rhombohedral UCaO4 was studied in r2SCAN, where its energy above the convex hull equals 0.0 meV per atom, its cohesive energy equals 6.63 eV per atom, its volumetric mass density equals 7.44 g/cm3 and its formation energy per atom including spin-orbit coupling equals -3.513 eV per atom. Experiment gives it a density of 7.45 g/cm³ and a formation enthalpy of -3.458 eV/atom.

ordered Sc0.25Al0.75N (space group Cm) was studied in r2SCAN, where its highest infrared-active longitudinal optical mode frequency equals 869 cm^-1.

Free carriers (electrons) in Sc2KF7 (space group Cmmm) was studied in HSE06 + SOC, where its Seebeck coefficient α for a doping density of 1e+18/cm³ at 300 K equals -634 uV/K, its Seebeck coefficient α for a doping density of 1e+19/cm³ at 300 K equals -437 uV/K, its Seebeck coefficient α for a doping density of 1e+20/cm³ at 300 K equals -244 uV/K and its Seebeck coefficient α for a doping density of 1e+21/cm³ at 300 K equals -88 uV/K.

Within r2SCAN, the Sb 3d core level of alpha-AgSbS2 (space group C2/c) (reference: antimony, in space group 166) is found to have a binding energy below the valence band edge of 528.68 eV, a shift in binding energy of 0.48 eV, an initial-state contribution to the core-level shift of -0.33 eV and a final-state part of the XPS binding energy shift of 0.82 eV.